Computed values

crystal, space group, functional, remark, result, observed
tetragonal scheelite bismuth orthovanadate, I4_1/a, RPBE, -, unit-cell parameter a 5.209 Å; c-axis length 11.945 Å, "a = 5.147, c = 11.722 Å (tetragonal scheelite type)"
Pd2In3, P-3m1, HSEsol, -, unit-cell parameter a 4.517 Å; c-axis length 5.483 Å, "a = 4.53, c = 5.5 Å (D5_13 type)"
cadmium telluromolybdate, P-42_1m, r2SCAN, -, unit-cell parameter a 5.286 Å; c-axis length 9.128 Å, a = 5.286 Å (tetragonal)
TiMn2 Laves phase, -, RPBE, -, unit-cell parameter a 4.769 Å; c-axis length 7.899 Å, "a = 4.833, c = 7.938 Å (diffraction)"
cubic lanthanum dihydride, -, r2SCAN, -, unit-cell parameter a 5.665 Å, a = 5.646 Å (diffraction)
GdAgGe, P-62m, PBEsol, -, unit-cell parameter a 7.086 Å; c-axis length 4.210 Å, "a = 7.17, c = 4.241 Å (hexagonal ZrNiAl-type, single crystal, 300 K, powder XRD)"
ZnSc2S4, Fd-3m, rVV10, -, unit-cell parameter a 10.563 Å, a = 10.483 Å (spinel)
ZnCr2O4, Fd-3m, revPBE, -, unit-cell parameter a 8.445 Å, "a = 8.327 Å (spinel, X-ray diffraction)"
antifluorite Li2Te, Fm-3m, rev-vdW-DF2, -, unit-cell parameter a 6.490 Å, "a = 6.52 Å (anti-fluorite, 298 K)"
Tl3CuNb2Se12, P2_1/c, revPBE, it relaxed far from the starting structure, unit-cell parameter a 10.716 Å; length of lattice vector b 17.346 Å; c-axis length 18.836 Å; angle between the a and c axes 123.15 deg, -
rutile lead(IV) oxide, -, vdW-DF3-opt2, -, unit-cell parameter a 5.024 Å; c-axis length 3.446 Å, "a = 4.93, c = 3.37 Å (rutile)"
β-Ga2Se3, Cc, r2SCAN+rVV10, -, unit-cell parameter a 6.675 Å; length of lattice vector b 11.698 Å; c-axis length 6.657 Å; angle between the a and c axes 108.75 deg, "a = 6.66 Å (diffraction structure determination, on the paper's own axes)"
CrC6O6, Pnma, PBEsol, -, unit-cell parameter a 12.545 Å; length of lattice vector b 11.517 Å; c-axis length 6.687 Å, "a = 11.474, b = 10.894, c = 6.189 Å (11 K, diffraction, on the paper's own axes)"
rock-salt NaCl, Fm-3m, RPBE, -, unit-cell parameter a 5.841 Å, a = 5.64 Å (298 K)
hcp zinc, P6_3/mmc, SCAN, -, unit-cell parameter a 2.575 Å; c-axis length 4.952 Å, "a = 2.66, c = 4.93 Å"
RbPSe6, Pca21, LAK, -, unit-cell parameter a 12.021 Å; length of lattice vector b 7.001 Å; c-axis length 11.978 Å, "a = 11.776, b = 6.858, c = 11.46 Å (293 K, diffraction, on the paper's own axes)"
Ni2NbAl, Fm-3m, optB86b-vdW, -, unit-cell parameter a 5.959 Å, a = 5.969 Å (experimental value quoted from Waki et al.)
CeSn3, Pm-3m, vdW-DF3-opt2, -, unit-cell parameter a 4.692 Å, a = 4.722 Å (ordered Cu3Au type)
benitoite (BaTiSi3O9), -, HSEsol, -, unit-cell parameter a 6.595 Å; c-axis length 9.741 Å, "a = 6.64, c = 9.754 Å (benitoite, low-pressure hexagonal, single crystal, 294 K, single-crystal X-ray diffraction)"
europium oxysulfate, C2/c, PBE+D3, -, unit-cell parameter a 13.683 Å; length of lattice vector b 4.225 Å; c-axis length 8.200 Å; angle between the a and c axes 107.84 deg, -
delafossite CoPdO2, R-3m, rVV10, -, unit-cell parameter a 2.881 Å; c-axis length 17.992 Å, "a = 2.83, c = 17.745 Å (3R delafossite, powder X-ray diffraction)"
alpha-lithium zinc phosphate, -, r2SCAN+D3, -, unit-cell parameter a 17.161 Å; length of lattice vector b 9.676 Å; c-axis length 16.943 Å; angle between the a and c axes 111.14 deg, -
BeAlSiO4(OH), P21/c, BEEF-vdW, -, unit-cell parameter a 4.690 Å; length of lattice vector b 14.507 Å; c-axis length 4.832 Å; angle between the a and c axes 100.43 deg, "c = 4.633 Å (euclase, monoclinic, single crystal, 300 K, P21/a setting, single-crystal XRD, on the paper's own axes)"
titanic chloride, P2_1/c, vdW-DF2, -, unit-cell parameter a 9.835 Å; length of lattice vector b 6.567 Å; c-axis length 9.845 Å; angle between the a and c axes 102.00 deg, -